crystal  symmetry  case  theory  remark  result  experiment
zinc-blende beryllium telluride  -  -2.25% strain along the [110] axis, no transverse cell relaxation  DFT-PBEsol  -  lowest zone-centre optic mode frequency (negative when imaginary) 482.2 cm⁻¹  -
rhombohedral copper scandium oxide  -  -  PET-MAD-S 1.6 (machine-learned potential)  -  volume per atom 12.7 Å3/atom  volume = 12.75 Å³/atom (diffraction)
MgInGaTe4  I-4, No. 82  -  PET-OMat-S (machine-learned potential)  -  lowest zone-centre optic mode frequency (negative when imaginary) 51.51 cm⁻¹  -
Zr2MoAu  Fm-3m, No. 225  -  HISS  -  electronic DOS in a window of about ±0.2 eV centered on the Fermi energy 0.714 states/eV per atom; ⟨v_F⟩ 4.091 10⁵ m/s  -
CaGaInS4  P4/nbm, No. 125  -  DFT-PBEsol  -  B_0 41 GPa  -
Y3ZnHgIn  I4/mmm, No. 139  -  vdW-DF3-opt2  doubtful: it includes the strain energy of another functional's geometry  formation energy per atom -0.50 eV/atom  -
In4SnO8  C2/m, No. 12  -  DFT-PBEsol  -  formation energy per atom -1.58 eV/atom  -
strontium thioaluminate  I422, No. 97  -  MACE-MPA-0+D3(BJ) (machine-learned potential)  -  second-order elastic constant C44 30.89 GPa; Poisson's ratio (Hill) 0.246; polycrystalline longitudinal sound velocity 5.364 km/s; polycrystalline transverse sound velocity 3.111 km/s; Debye temperature Θ_D from the average sound velocity 362.3 K  -
ScCuCoGa  F-43m, No. 216  -  DFT-r2SCAN  doubtful: a missing or small moment may come from starting with too little spin, or none  ρ 7.179 g/cm3; avg. NN distance r_NN 2.612 Å; a 6.031 Å; Cu-site bond length averaged over the 8 nearest neighbours 2.612 Å  -
LiYS2  I41/amd  -0.8% biaxial strain in the (001) plane  DFT-PBEsol  -  lowest zone-centre optic mode frequency (negative when imaginary) 106.0 cm⁻¹; relative permittivity ε_r (electronic contribution, averaged over directions) 6.342; static refractive index n(0) averaged over directions 2.518; signed birefringence (n_ε − n_ω) -0.069  -
Ti3W3Al2C4  P-3m1, No. 164  -  PET-MAD-S 1.6 (machine-learned potential)  -  B_0 188 GPa  -
NbCdI4  C2/m, No. 12  -  rVV10  -  formation energy per atom -0.68 eV/atom  -
PdSn  P63/mmc, No. 194  -  SG4  -  lowest zone-centre optic mode frequency (negative when imaginary) 114.0 cm⁻¹  -
Hg3PbSe4  P-43m  -  DFT-PBEsol  -  computed band gap E_g 0.31 eV  -
SnHf2SiO8  Immm, No. 71  -  DFT-PBEsol  without LO-TO splitting  highest Γ-point phonon frequency 811 cm⁻¹  -
L12 PtNi3  -  (001) in-plane biaxial strain of +1%  MEAM (force field)  -  volume per atom 12.1 Å3/atom  -
CdAlBiSe  R3m, No. 160  -  M06-2X  -  computed E_g^dir 2.197 eV  -
tetradymite (Bi2Te2S)  -  -  HSE06+D3(BJ)  -  lowest zone-centre optic mode frequency (negative when imaginary) 40.72 cm⁻¹  -
manganese distannide  I4/mcm, No. 140  -  DFT-r2SCAN  -  electronic DOS in a window of about ±0.4 eV centered on the Fermi energy 0.640 states/eV per atom; DOS spin polarization near E_F -30.10 %; largest local magnetic moment (spin contribution) 3.544 μB  ordered moment = 2.33 μB (tetragonal, for Mn, 4.2 K)
InAg  P63/mmc  -  MACE-MPA-0 (machine-learned potential)  -  volume per atom 23.9 Å3/atom  -
Ba4SiGeO8  Pmn21, No. 31  -  rigid-ion Morse (force field)  -  volume per atom 17.0 Å3/atom  -
TaVGa  Imma, No. 74  (100) in-plane biaxial strain of +0.5%  optB88-vdW  -  electronic DOS in a window of about ±0.2 eV centered on the Fermi energy 0.750 states/eV per atom  -
Ga4NP2As  Cm, No. 8  -  DFT (LDA)  doubtful: it includes the strain energy of another functional's geometry  formation energy per atom -0.31 eV/atom  -
IrNiSi  P42/mmc  -  DFT-PBEsol  -  electron-phonon resistivity at 300 K 6.3 micro-ohm cm  -
Rb4KH5  R-3m  -3% biaxial strain in the (0001) plane, other dimensions held  DFT-r2SCAN  -  avg. NN distance r_NN 2.899 Å; shortest K–neighbor distance in the first coordination shell 2.831 Å; longest K–neighbour distance in the first coordination sphere 2.831 Å  -
Ba2MgAs2  Cmc21, No. 36  -  DFT-PBEsol  -  volume per atom 31.5 Å3/atom  -
ThSi2-type yttrium disilicide  -  under uniaxial strain of +1.5% in the [100] direction  DFT-PBEsol  -  lowest zone-centre optic mode frequency (negative when imaginary) 99.16 cm⁻¹  -
W2SnS3Se3  Cm, No. 8  (001) in-plane biaxial strain of +1.6%  r²SCAN+D3(BJ)  -  volume per atom 21.5 Å3/atom  -
TiSe2Br2  C2/m, No. 12  -  PET-OMAD-S+D3(BJ) (machine-learned potential)  without LO-TO splitting  highest Γ-point phonon frequency 331 cm⁻¹  -
TeO2  C2  -3% biaxial strain in the (100) plane  HISS  -  computed band gap E_g 5.02 eV  unstrained TeO2 (P41212): optical gap = 3.5 eV
GeSi7  Cm, No. 8  in the SnSi7 lattice  DFT-r2SCAN  -  lowest zone-centre optic mode frequency (negative when imaginary) 108.5 cm⁻¹  -
Mg2Hg3S5  R-3m, No. 166  -  optB86b-vdW  -  volume per atom 19.8 Å3/atom  -